First-principles data

Compound & Space group & System & Method & Result & lab value \\
\hline
Li2ZrS3 & C2/c & - & DFT-r2SCAN & electronic contribution to the dielectric constant 7.07; lowest optical phonon frequency at Γ 86 cm⁻¹; maximum phonon frequency ω$_{max}$ at Γ (with NAC) 420 cm⁻¹; mean wavenumber of the polar vibrational modes 118 cm⁻¹ & - \\
Ba5Hf5Ge2S19 & P21 & - & r2SCAN+rVV10 & ε$_{s}$ 33.7 & - \\
Nb$_{6}$Cu$_{4}$Ga$_{3}$ & P2$_{1}$2$_{1}$2$_{1}$, No. 19 & - & DFT-PBEsol & net spin moment 0.00 μ_B/atom & - \\
MgAuScS$_{3}$ & R3m, No. 160 & temperature: 300 & Boltzmann equation in PET-MAD (on a structure that the potential relaxed and DFT didn't) & mean free path above which phonons carry half of the heat at room temperature (Boltzmann transport, machine-learned potential) 15.3 nm & - \\
RaBaSb & I4/mmm & - & DFT-PBEsol & Allen–Dynes logarithmic average frequency 6.0 meV; intrinsic London penetration depth 115 nm; clean-limit coherence length 291 nm; superconducting gap anisotropy on the Fermi surface 121 %; λ$_{ep}$⟨(ħω)²⟩ 28 meV² & - \\
PdPtSe$_{2}$ & Pmmm, No. 47 & - & DFT-HSE06 & calculated band gap 0.12 eV & - \\
KCuZrS$_{3}$ & Cmcm, No. 63 & - & DFT-r2SCAN & electronic contribution to the dielectric constant 7.25 & - \\
Hf$_{2}$TlC MAX phase & - & - & DFT-r2SCAN & formation energy from the elements -0.72 eV atom⁻¹ & - \\
Y$_{3}$C$_{4}$Cl$_{2}$ & C2/m, No. 12 & - & r2SCAN+rVV10 & density ρ 4.01 g/cm^3; formation energy ΔE$_{cp}$ relative to the most competing phases 51 meV per atom; energy of cohesion 6.30 eV atom⁻¹; density of states at the Fermi level 0.23 per eV per atom & - \\
MoMnRh$_{2}$ & P4/mmm, No. 123 & - & DFT-r2SCAN & net spin moment 0.00 μ_B/atom & - \\
Na$_{2}$PdSe$_{2}$ & Cmc2$_{1}$, No. 36 & gap: own, wavelength: 589, thickness: 500 & r2SCAN with independent particles and r2SCAN's gap & electronic contribution to the relative permittivity at the independent-particle level 8.26 & - \\
beryllia (BeO) & F-43m, No. 216 & - & DFT-r2SCAN & density ρ 3.04 g/cm^3; formation energy ΔE$_{cp}$ relative to the most competing phases 7 meV per atom; energy of cohesion 6.29 eV atom⁻¹ & BeO (P63mc): density = 3.025 g/cm³ (given as relative density), cohesive energy = 6.07 eV per atom (atomization enthalpy at 298 K, from measured heats, thermochemical cycle) \\
TlAgTe & P4/nmm, No. 129 & - & DFT-r2SCAN & volume per atom 29.7 Å^3/atom & TlAgTe (Pnma): volume = 27.63 Å³/atom (diffraction) \\
AuAlTe2 & Ibam & temperature: 300, carriers: electrons, doping: 19 & derived from HSE06 and from r2SCAN's bands with HSE06's correction to the gap (with spin-orbit coupling) & calculated E$_{g}$ (with SOC) 1.45 eV & - \\
BaB$_{2}$Se$_{4}$ & Cccm, No. 66 & temperature: 300, grain: 50 & Boltzmann equation in PET-MAD, on a structure that the potential relaxed and DFT didn't & average phonon thermal conductivity at room temperature from Boltzmann transport with an ML potential 2.94 W/m·K; phonon thermal conductivity in the direction of highest conductivity at room temperature from Boltzmann transport calculations with an ML potential 5.76 W/m·K; lowest directional lattice thermal conductivity at room temperature from the Boltzmann transport equation with a machine-learning interatomic potential 1.25 W/m·K; ratio of largest to smallest principal lattice thermal conductivity at room temperature from the phonon Boltzmann equation with a machine-learnt potential 4.61; direction-averaged LTC in the isotopically pure limit at room temperature (MLP-based phonon BTE) 3.10 W/m·K; average phonon linewidth-to-frequency ratio at room temperature from the Boltzmann transport equation with a machine-learned interatomic potential 1.7 % & - \\
antiperovskite La$_{3}$SnN & - & - & DFT-r2SCAN & electrical resistivity of a square nanowire 8 nm wide at room temperature (r2SCAN) 56.7 μΩ-cm & - \\
RbCu$_{2}$Br$_{3}$ & Cmcm, No. 63 & - & r2SCAN+rVV10 & net spin moment 0.00 μ_B/atom & - \\
6H hexagonal perovskite rubidium magnesium trichloride & - & - & at 0 K, the Pockels tensor & largest clamped electro-optic coefficient 0.00 pm/V; highest ratio of constant-strain n³r to relative permittivity along the field 0.00 pm/V; maximum clamped electro-optic figure of merit n³r 0.0 pm/V & - \\
HgAsO3 & P-31m & - & r2SCAN+rVV10 & maximum eigenvalue of the hole effective-mass tensor 1.83 m0; energy separation to the next band at the valence band maximum 0.97 eV; smallest vertical gap to the next band up among states near the conduction band edge 3.61 eV; minimum splitting between the top two valence bands near the VBM 0.79 eV & - \\
rubidium iodate (RbIO$_{3}$) & R3m, No. 160 & - & BSE on r2SCAN & O K-edge linear dichroism 1.169 Mb; BSE depth of the lowest-energy O K-edge XAS peak below the CBM 1.9 eV & - \\
AuAlS$_{2}$ & R-3m, No. 166 & - & r2SCAN+rVV10 & DOS effective mass of electrons m$_{de}$ 0.81 m0; electron effective mass in the lightest direction 0.28 m0; electron effective mass in the heaviest direction 0.46 m0; CB to CB+1 separation ΔE at the CBM k-point 2.21 eV; DOS effective mass m$_{d}$* for holes 2.68 m0; effective hole mass m$_{h}$* along the direction of smallest mass 0.66 m0 & - \\
CuAlSn$_{2}$As$_{4}$ & I-4, No. 82 & - & DFT-HSE06 & calculated band gap 0.63 eV & - \\
ScBeSi & P-6m2, No. 187 & - & DFT-r2SCAN & volume per atom 15.1 Å^3/atom & - \\
α-sodamide & - & - & DFT-r2SCAN & ε$_{s}$ 5.0 & - \\